First-principles data

* Sr2BiTaO6 (Pmm2): PET-OMat-S (machine-learned potential) average volume per atom 17.4 Å³ per atom
* As3In4Sb (P3m1, trigonal), +1.6% biaxial strain parallel to (0001): TPSS average volume per atom 31.6 Å³ per atom
* NbMoN2 (P-3m1), -2% uniaxial strain along [0001]: PBE average volume per atom 10.3 Å³ per atom
* Al4AsP3 (P-43m, cubic), +0.75% biaxial strain parallel to (111): GFN1-xTB (tight binding) average volume per atom 21.7 Å³ per atom
* α-P2W: PET-OMat-S (machine-learned potential) average volume per atom 14.9 Å³ per atom [experiment: volume 14.60 Å³/atom (diffraction)]
* GaN2Y (P4/mmm, tetragonal): PBEsol average volume per atom 12.4 Å³ per atom
* GaIn5N6 (P-6m2, hexagonal): PET-OMat-S (machine-learned potential) average volume per atom 14.8 Å³ per atom
* O4TiZr (I-4m2, tetragonal): r2SCAN average volume per atom 12.9 Å³ per atom
* Ba2O6TiZr (P4/mmm, tetragonal), uniaxial [110] strain of +0.8%: PBEsol average volume per atom 13.7 Å³ per atom
* AgCoZn2 (P4/mmm, tetragonal), -0.5% biaxial strain parallel to (001): PET-MAD-S 1.6 (machine-learned potential) average volume per atom 13.4 Å³ per atom
* As2B5P3 (Imm2, orthorhombic): GFN1-xTB (tight binding) average volume per atom 12.4 Å³ per atom
* zinc-blende AlP (F-43m), +3% uniaxial strain along [001]: MACE-MPA-0+D3(BJ) (machine-learned potential) average volume per atom 20.3 Å³ per atom
* O5TiW (I4mm, tetragonal): vdW-DF-cx average volume per atom 17.4 Å³ per atom
* BCuO2 (I-42d, tetragonal): PBE average volume per atom 8.3 Å³ per atom
* BaTe2 (I4/mcm, tetragonal), +2% biaxial strain parallel to (001): r2SCAN average volume per atom 40.5 Å³ per atom
* Co5Pd (P-3m1), -1.6% uniaxial strain along [1-100]: PBEsol average volume per atom 11.1 Å³ per atom
* HfV2H4 (I41/a), -2% biaxial strain in the (100) plane: PBE average volume per atom 8.0 Å³ per atom
* Al4NiRu (R-3m, rhombohedral): PBE average volume per atom 16.2 Å³ per atom
* GeSi3 (R3m, rhombohedral), external pressure of 2 GPa: PET-OMAD-S (machine-learned potential) average volume per atom 20.1 Å³ per atom
* Ge3LaRh (I4mm, tetragonal): PBEsol average volume per atom 19.4 Å³ per atom
* YCd4PO4 (P4/mmm), +1.6% biaxial strain in the (001) plane: PBE average volume per atom 17.3 Å³ per atom
* AlGa2Sb3 (I-4m2, tetragonal): PET-MAD-S 1.6 (machine-learned potential) average volume per atom 29.1 Å³ per atom
* orthorhombic GeN2Zn (Pna21, orthorhombic), -0.5% biaxial strain parallel to (001): PET-MAD-S 1.6 (machine-learned potential) average volume per atom 11.3 Å³ per atom [experiment: unstrained GeN2Zn (Pna21): volume 11.40 Å³/atom (diffraction)]
* CuGaO8W2 (P2, monoclinic), uniaxial [100] strain of -3%: PET-OMat-S (machine-learned potential) average volume per atom 11.1 Å³ per atom
* Hf2KLaO6 (Pmm2, orthorhombic): PBE average volume per atom 14.1 Å³ per atom
* O2Si (P41212, tetragonal), external pressure of 4 GPa: PBEsol average volume per atom 12.1 Å³ per atom [experiment: O2Si (P41212) at ambient pressure: volume 14.11 Å³/atom (10 K, diffraction)]
* AlCu (R-3m, rhombohedral), uniaxial [0001] strain of +1.5%: PET-OMAD-S (machine-learned potential) average volume per atom 13.4 Å³ per atom [experiment: unstrained AlCu (C2/m): volume 14.03 Å³/atom (diffraction)]
* Cd7S6Se (R3m, rhombohedral): Stillinger-Weber (force field) average volume per atom 25.2 Å³ per atom
* Cu3Pd3Sn2 (R-3m, rhombohedral): PBE average volume per atom 15.5 Å³ per atom
* C4Ti2VZr (Pmmm, orthorhombic): PET-MAD-S 1.6 (machine-learned potential) average volume per atom 10.6 Å³ per atom
* CGe3Pb2Si2 (Cmm2, orthorhombic): LDA average volume per atom 22.0 Å³ per atom
* HfN4Si2 (Cc, monoclinic), uniaxial [100] strain of -3.6%: r2SCAN average volume per atom 10.5 Å³ per atom